1. HfZrO4 (space group P-4m2), Bi substituting for Zr, 1 in 4: HSE06@PBE calculated widest gap near the Fermi level 4.139 eV, calculated gap between filled and empty levels 0.895 eV, net spin moment of the cell 0.995 μB, largest spin moment on one atom 0.163 μB
2. orthorhombic ordered Sn0.125Ge0.25Si0.625 (space group Amm2, orthorhombic): r2SCAN meta-GGA volume 22.4 Å³/atom
3. MgZn3S4 (space group P3m1), (11-20) surface, 7.7 Å film: HSE06@PBE calculated smallest direct gap 4.019 eV [experimental value: Zn0.75Mg0.25S (alloy, P63mc): band gap = 3.95 eV (film, 300 K, optical transmission)]
4. stishovite (silicon dioxide): HSE06 hybrid DFT calculated widest gap near the Fermi level 7.794 eV, calculated gap between filled and empty levels 7.794 eV [experimental value: optical gap = 8.75 eV (single crystal, 290 K, optical absorption threshold)]